At the PET-OMat-S (machine-learned potential) level, YAlO3 [R-3] shows a K_0 of 169 GPa. In the lab, YAlO3 (Pnma) shows a bulk modulus of 192 GPa.

According to SG4, Ba3SrCa2F6 [C2/m] has a K_0 of 38 GPa.

According to GGA-PBEsol, SrMgS4 [I222] has a K_0 of 51 GPa.

According to GGA-PBEsol, SrCa5P3At3 [Cm] has a K_0 of 35 GPa.

According to PET-OMAD-S (machine-learned potential), Al3N2P [P3m1] has a K_0 of 135 GPa.

According to GGA-PBEsol, Ba2CN2Cl2 [C2/m] has a K_0 of 40 GPa.

At the GGA-PBEsol level, Ag4TiTe4 [I-42m] shows a K_0 of 48 GPa.

At the r²SCAN level, Pd2SiGe2 [Cm] shows a K_0 of 109 GPa.

According to GGA-PBEsol, alpha-MgSO4 has a K_0 of 73 GPa. In the lab, it shows a bulk modulus of 64.11 GPa (neutron powder diffraction to 6.4 GPa at room temperature).

According to r²SCAN, rock-salt CaTe [Fm-3m] has a K_0 of 40 GPa. In experiments on CaTe (Fm-3m), the bulk modulus is 41.8 GPa (high-pressure X-ray diffraction).

According to PET-MAD-S 1.6 (machine-learned potential), KRhSSe [R3m] has a K_0 of 62 GPa.

At the HSE level, WVZrSnS8 [P-1] shows a K_0 of 41 GPa.

At the GGA-PBEsol level, La2PdCu [Amm2] shows a K_0 of 61 GPa.

At the GGA-PBEsol level, ordered In0.25Al0.75P0.5Sb0.5 [P3m1] shows a K_0 of 62 GPa.

At the PET-OMat-S (machine-learned potential) level, Ti2MoGa [P4/mmm] shows a K_0 of 135 GPa.

According to HSE, Sc3Ni2Hg [P4/mmm] has a K_0 of 100 GPa.

At the GGA-PBEsol level, Ba3InO [Pm-3m] shows a K_0 of 36 GPa.

According to GGA-PBEsol, PdPtBr6 [R-3] has a K_0 of 39 GPa.

According to PET-OMAD-S (machine-learned potential), NbP [I41md] has a K_0 of 178 GPa. In the lab, it shows a bulk modulus of 207 GPa (synchrotron XRD in a diamond anvil cell).

According to r2SCAN+rVV10, Ti3STe5 [P3m1] has a K_0 of 31 GPa.

According to GGA-PBEsol, Cs2RuClBr5 [I4mm] has a K_0 of 12 GPa.

According to GGA-PBEsol, SrCaMgS3 [C2/c] has a K_0 of 61 GPa.

At the GGA-PBEsol level, CaRu2Zn2B [P4/mmm] shows a K_0 of 126 GPa.

At the GGA-PBEsol level, ordered W0.5Mo0.5N [P3m1] shows a K_0 of 301 GPa.